First-principles data

Within GW (G0W0@HSE06), rhombohedral BiTlSe₂ [No. 160] is found to have a calculated band gap of 1.00 eV.

Within HSE12s, 3R-NbSe₂ (biaxially strained by +0.5% in the (0001) plane) is found to have a calculated band gap of 0.00 eV. In experiments on unstrained NbSe2 (P63/mmc), the band gap is 0 eV (a metal, no gap).

rhombohedral AlGaPAs [No. 160] was studied in MS2, where its calculated band gap equals 1.77 eV.

Within HSE06, tetragonal Zn₂TaHf [No. 123] is found to have a calculated band gap of 0.00 eV.

ScZrRuPt [F-43m] (+2% biaxial strain in the (001) plane) was studied in HSE06, where its calculated band gap equals 0.00 eV.

Within r2SCAN, orthorhombic In₂S [No. 63] (biaxially strained by -4.5% in the (001) plane) is found to have a calculated band gap of 0.00 eV.

CuPt-ordered AlGaAs₂ (under biaxial strain of +1.5% in the (0001) plane, other dimensions fixed) was studied in evGW0@r²SCAN, where its calculated band gap equals 1.66 eV.

tetragonal GaInK₂S₄ [No. 82] was studied in HSE06, where its calculated band gap equals 3.32 eV.

Within HSE06, CsKAg2ZrS4 [P2] is found to have a calculated band gap of 2.91 eV.

rhombohedral GaAl₆P₄As₃ [No. 160] was studied in HISS, where its calculated band gap equals 2.02 eV.

Within HISS+SOC, cubic ZnPd₇ [No. 225] is found to have a calculated band gap of 0.00 eV.

chalcopyrite MgSiAs₂ (biaxially strained by +1.6% in the (100) plane) was studied in DD-r²SCANH, where its calculated band gap equals 2.04 eV. Measurements on unstrained MgSiAs2 (I-42d) find an optical gap of 1.83 eV (at an unstated temperature).

monoclinic TaNa₃SeS₃ [No. 8] was studied in HSE06, where its calculated band gap equals 3.49 eV.

orthorhombic HgSO₄ [No. 31] was studied in HSE06, where its calculated band gap equals 3.23 eV. In experiments on it, the band gap is 4.13 eV (298 K, UV-Vis-NIR transmittance).

orthorhombic Mo₅Zr [No. 65] was studied in HSE06, where its calculated band gap equals 0.00 eV.

Ca2GaSn [P4/mmm] was studied in HSE12s, where its calculated band gap equals 0.00 eV.

cubic InPd₂Mn [No. 225] (biaxially strained by -0.75% in the (001) plane) was studied in PBEsol, where its calculated band gap equals 0.00 eV.

tetragonal SnAuCu [No. 139] was studied in HSE06, where its calculated band gap equals 0.00 eV.

I2Br [C2] (+3% uniaxial strain along [010]) was studied in HSE06+D3 (remark: doubtful: it relaxed to a cell whose proportions differ from the given one's by over 8%), where its calculated band gap equals 2.25 eV.

Within HISS, orthorhombic In₂Au₄AsBi [No. 69] (at the lattice parameters of In₂Au₄SbBi) (remark: doubtful: it relaxed to a cell whose proportions differ from the given one's by over 8%) is found to have a calculated band gap of 0.00 eV.

Within PBE0-1/3, kesterite ZnCu₂GeS₄ (biaxially strained by -3% in the (110) plane) is found to have a calculated band gap of 3.46 eV. As measured, unstrained ZnCu2GeS4 (I-4) has a band gap of 2.11 eV (10 K, optical transmission).

Within HSE06, monoclinic Li₃SbSeS₃ [No. 8] is found to have a calculated band gap of 3.04 eV.

orthorhombic Mo₃HfC₄ [No. 65] was studied in HSE06, where its calculated band gap equals 0.00 eV.

tetragonal Cu₄As [No. 87] (uniaxial strain ε = +2.4% along [110]) was studied in HSE06, where its calculated band gap equals 0.00 eV.

trigonal MgRbSbCl₆ [No. 149] was studied in HSE06, where its calculated band gap equals 4.30 eV.

Within HSE06, PdGa [P213] is found to have a calculated band gap of 0.00 eV.

monoclinic Ag₂CuAu₃ [No. 12] (uniaxial strain ε = -1.5% along [010]) was studied in HSE12s+SOC, where its calculated band gap equals 0.00 eV.

monoclinic Ca₄TeSI₂ [No. 10] was studied in optPBE-vdW, where its calculated band gap equals 0.00 eV.

Within HSE06, CaAuMnSi2 [I-4m2] is found to have a calculated band gap of 0.00 eV.

Within HSE06+D3(BJ), monoclinic ZrHfS₃Te [No. 8] (biaxially strained by +0.75% in the (100) plane) is found to have a calculated band gap of 0.41 eV.

Within HSE06, hexagonal La₂O₃ is found to have a calculated band gap of 5.24 eV. As measured, it has a band gap of 5.4 eV (single crystal, optical absorption edge).

Within HSE06, cubic IrSbS [No. 198] (at the lattice parameters of CoSbS) is found to have a calculated band gap of 1.88 eV.